{"compound": "Sn2ZnO3", "space_group": "Pmn2_1", "system": "neutral vacancy on the zinc sublattice, calculated in a cell of 24 atoms", "method": "r2SCAN+rVV10", "theoretical maximum gap around the Fermi energy [eV]": 0.377, "theoretical ε(lowest unoccupied) − ε(highest occupied) [eV]": 0.000}
{"compound": "Li5CrCl8", "space_group": "Cmmm", "system": "neutral vacancy on the chlorine sublattice (next to 5 Li), calculated in a cell of 28 atoms", "method": "SOGGA11-X", "theoretical maximum gap around the Fermi energy [eV]": 3.312, "theoretical ε(lowest unoccupied) − ε(highest occupied) [eV]": 0.000, "net magnetic moment of the simulation cell (spin only) [Bohr magnetons]": 7, "maximum spin magnetic moment on a single atom [Bohr magnetons]": 3.399}
{"compound": "LaCu2BiO2Se2", "space_group": "P4mm", "method": "HSE06", "theoretical maximum gap around the Fermi energy [eV]": 1.022, "theoretical ε(lowest unoccupied) − ε(highest occupied) [eV]": 1.022}
{"compound": "Rb3RhF6", "space_group": "P-1", "method": "LC-ωPBE", "theoretical maximum gap around the Fermi energy [eV]": 10.87, "theoretical ε(lowest unoccupied) − ε(highest occupied) [eV]": 10.87}
{"compound": "K2H2MnOF5", "space_group": "P2_1/m", "system": "neutral vacancy on the oxygen sublattice, calculated in a cell of 44 atoms", "method": "r²SCAN", "remark": "not the ground state", "theoretical maximum gap around the Fermi energy [eV]": 1.236, "theoretical ε(lowest unoccupied) − ε(highest occupied) [eV]": 0.791}
{"compound": "Ag2HgSnS2Te2", "space_group": "Fmm2", "method": "r2SCAN0", "theoretical maximum gap around the Fermi energy [eV]": 1.110, "theoretical ε(lowest unoccupied) − ε(highest occupied) [eV]": 1.110}
{"compound": "RbNaZnS2", "space_group": "C2/c", "system": "neutral vacancy on the rubidium sublattice, calculated in a cell of 30 atoms", "method": "r2SCAN+D3(BJ)", "remark": "doubtful: the moment doesn't fit the electron count, so bands are partly filled on this k-mesh", "theoretical maximum gap around the Fermi energy [eV]": 3.050, "theoretical ε(lowest unoccupied) − ε(highest occupied) [eV]": 0.000}
{"compound": "Se2F", "space_group": "P1", "system": "chlorine substitutional on selenium (site 4 of 4), 6.25% Cl doping", "method": "HSE06+D3(BJ)", "theoretical maximum gap around the Fermi energy [eV]": 0.961, "theoretical ε(lowest unoccupied) − ε(highest occupied) [eV]": 0.787, "net magnetic moment of the simulation cell (spin only) [Bohr magnetons]": 1, "maximum spin magnetic moment on a single atom [Bohr magnetons]": 0.451}
{"compound": "GeSb2Te4", "space_group": "R3m", "method": "r²SCAN", "theoretical maximum gap around the Fermi energy [eV]": 0.274, "theoretical ε(lowest unoccupied) − ε(highest occupied) [eV]": 0.274}
{"compound": "CaZrO3", "space_group": "R-3", "system": "chlorine substitutional on oxygen, 1-in-18 replacement", "method": "LDA", "theoretical maximum gap around the Fermi energy [eV]": 4.090, "theoretical ε(lowest unoccupied) − ε(highest occupied) [eV]": 0.000}
{"compound": "Fr2AsOF5", "space_group": "I4mm", "system": "neutral As vacancy, 36-atom cell", "method": "PBEsol", "theoretical maximum gap around the Fermi energy [eV]": 2.070, "theoretical ε(lowest unoccupied) − ε(highest occupied) [eV]": 0.000}
{"compound": "Na5InS4", "space_group": "P2_1/m", "system": "neutral vacancy on the sodium sublattice (site 3 of 4), calculated in a cell of 40 atoms", "method": "AM05", "theoretical maximum gap around the Fermi energy [eV]": 2.212, "theoretical ε(lowest unoccupied) − ε(highest occupied) [eV]": 0.000}
{"compound": "Be2SSe", "space_group": "I-42d", "system": "antimony substitutional on sulfur, 1-in-8 replacement", "method": "DD-RSH-CAM", "remark": "doubtful: differences from other cells or methods may come from unequal k-meshes, smearings or other settings", "theoretical maximum gap around the Fermi energy [eV]": 1.277, "net magnetic moment of the simulation cell (spin only) [Bohr magnetons]": 1, "maximum spin magnetic moment on a single atom [Bohr magnetons]": 0.461}
{"compound": "Na2BiSbTe4", "space_group": "P2/m", "system": "silicon substitutional on antimony, 1-in-4 replacement", "method": "HSE06", "theoretical maximum gap around the Fermi energy [eV]": 0.547, "theoretical ε(lowest unoccupied) − ε(highest occupied) [eV]": 0.298, "net magnetic moment of the simulation cell (spin only) [Bohr magnetons]": 1, "maximum spin magnetic moment on a single atom [Bohr magnetons]": 0.184}
{"compound": "K3NO3", "space_group": "I4cm", "method": "PBEsol", "theoretical maximum gap around the Fermi energy [eV]": 2.072, "theoretical ε(lowest unoccupied) − ε(highest occupied) [eV]": 0.240}
{"compound": "LiYMo3O8", "space_group": "P3m1", "system": "nitrogen substitutional on oxygen (next to 1 Li), 1-in-24 replacement", "method": "vdW-DF3-opt2", "theoretical maximum gap around the Fermi energy [eV]": 1.057, "theoretical ε(lowest unoccupied) − ε(highest occupied) [eV]": 0.000}
{"compound": "Ba2Mn2As2O", "space_group": "C2/m", "system": "neutral vacancy on the arsenic sublattice, calculated in a cell of 28 atoms", "method": "HSE06", "theoretical maximum gap around the Fermi energy [eV]": 0.617, "theoretical ε(lowest unoccupied) − ε(highest occupied) [eV]": 0.000}
{"compound": "ZrGeO4", "space_group": "I4_1/a", "system": "lanthanum substitutional on zirconium, 1-in-4 replacement", "method": "r2SCAN+rVV10", "theoretical maximum gap around the Fermi energy [eV]": 4.216, "theoretical ε(lowest unoccupied) − ε(highest occupied) [eV]": 0.000}
{"compound": "Li4TeO5", "space_group": "P-1", "system": "sulfur substitutional on oxygen (site 5 of 5), 1-in-20 replacement", "method": "HSE06", "theoretical maximum gap around the Fermi energy [eV]": 3.954, "theoretical ε(lowest unoccupied) − ε(highest occupied) [eV]": 3.954}
{"compound": "Ag2In2SeTe3", "space_group": "C2", "method": "r2SCANh", "theoretical maximum gap around the Fermi energy [eV]": 1.054, "theoretical ε(lowest unoccupied) − ε(highest occupied) [eV]": 1.054}
{"compound": "monoclinic CaGe2O5", "system": "gallium substitutional on germanium (6-fold site), 1-in-8 replacement", "method": "DD-PBE0", "remark": "doubtful: the k-mesh, or the interpolation on it, may be too coarse", "theoretical maximum gap around the Fermi energy [eV]": 3.710, "theoretical ε(lowest unoccupied) − ε(highest occupied) [eV]": 0.000}
{"compound": "GaAlS3", "space_group": "Pnma", "method": "HSE06", "theoretical maximum gap around the Fermi energy [eV]": 3.813, "theoretical ε(lowest unoccupied) − ε(highest occupied) [eV]": 3.813}
{"compound": "Bi3SbSe3Te3", "space_group": "Cm", "system": "tin substitutional on bismuth (site 1 of 3), 1-in-12 replacement", "method": "HSE06+D3(BJ)", "remark": "doubtful: the k-mesh, or the interpolation on it, may be too coarse", "theoretical maximum gap around the Fermi energy [eV]": 0.586}
{"compound": "6H-SiC", "space_group": "P63mc", "method": "r2SCANh", "theoretical maximum gap around the Fermi energy [eV]": 2.974, "theoretical ε(lowest unoccupied) − ε(highest occupied) [eV]": 2.974, "experiment": "band gap = 2.86 eV (α (mainly 6H), 298 K)"}
{"compound": "Li4NpO5", "space_group": "I4/m", "system": "neutral O vacancy (next to 5 Li and 1 Np), 30-atom cell", "method": "PBEsol", "theoretical maximum gap around the Fermi energy [eV]": 1.522, "theoretical ε(lowest unoccupied) − ε(highest occupied) [eV]": 0.000}
{"compound": "CsNa2P", "space_group": "Pmmn", "system": "rubidium substitutional on cesium, 1-in-8 replacement", "method": "HSE06", "theoretical maximum gap around the Fermi energy [eV]": 0.903, "theoretical ε(lowest unoccupied) − ε(highest occupied) [eV]": 0.903}
{"compound": "SrLaAsSe", "space_group": "R3m", "system": "bismuth substitutional on selenium, 1-in-7 replacement", "method": "HSE06", "remark": "doubtful", "theoretical maximum gap around the Fermi energy [eV]": 0.566, "net magnetic moment of the simulation cell (spin only) [Bohr magnetons]": 1}
{"compound": "RbCuO", "space_group": "I4/mmm", "method": "HSE06", "theoretical maximum gap around the Fermi energy [eV]": 2.775, "theoretical ε(lowest unoccupied) − ε(highest occupied) [eV]": 2.775}
{"compound": "CuSiO3", "space_group": "Pmma", "system": "selenium substitutional on oxygen (2-fold site), 1-in-18 replacement", "method": "DD-RSH-CAM", "remark": "not the ground state; doubtful", "theoretical maximum gap around the Fermi energy [eV]": 5.683, "experiment": "undoped CuSiO3 (dehydrated dioptase, R-3): band gap = 3.52 eV (powder, 300 K, UV-VIS reflectance)"}
{"compound": "ilmenite NiTiO3", "system": "bismuth substitutional on titanium, 7.14% Bi doping", "method": "HSE06", "remark": "not the ground state", "theoretical maximum gap around the Fermi energy [eV]": 1.759, "theoretical ε(lowest unoccupied) − ε(highest occupied) [eV]": 1.185, "net magnetic moment of the simulation cell (spin only) [Bohr magnetons]": 27, "maximum spin magnetic moment on a single atom [Bohr magnetons]": 1.732}
{"compound": "RbCrC2O6", "space_group": "R-3", "system": "neutral vacancy on the chromium sublattice, calculated in a cell of 40 atoms", "method": "evGW0@r2SCAN", "theoretical maximum gap around the Fermi energy [eV]": 2.343}
{"compound": "PdSnS4", "space_group": "C2/m", "system": "P substituting for S (next to 1 Pd and 2 Sn), 1 in 36", "method": "HSE06+D3(BJ)", "theoretical maximum gap around the Fermi energy [eV]": 0.435, "maximum spin magnetic moment on a single atom [Bohr magnetons]": 0.210}